DFT results

At the r2SCAN meta-GGA level, orthorhombic WV (space group Cmmm, no. 65) (ε_biax = -1% in the (001) plane) (remark: doubtful: it includes the strain energy of another functional's geometry) shows an E_strain of 8.308 meV per atom.
At the rev-vdW-DF2 level, orthorhombic Sn₂AsF (space group Pmn2₁, no. 31) (at 1 gigapascals) shows a unit-cell parameter a of 3.977 Å, a b-axis lattice constant of 9.778 Å, a unit-cell parameter c of 5.047 Å, a mass density of 5.607 g/cc, an average distance from each atom to its closest neighbor of 2.510 Å and a shortest As–X distance (X in the first shell) of 2.667 Å.
When unstrained Ca2TiSiO6 (Fm-3m) is measured, the volume is 10.17 Å³/atom (diffraction). At the rigid-ion Morse (force field) level, Ca2TiSiO6 (space group P4/mmm) (-2.25% uniaxial strain along [001]) shows an average volume per atom of 10.4 Å3/atom.
At the PET-OMat-S (machine-learned potential) level, phenacite-type trigermanium tetranitride (ε_biax = +2% in the (0001) plane) shows an E_strain of 11.98 meV per atom and a mean in-plane stress (negative in compression) of 7.339 GPa.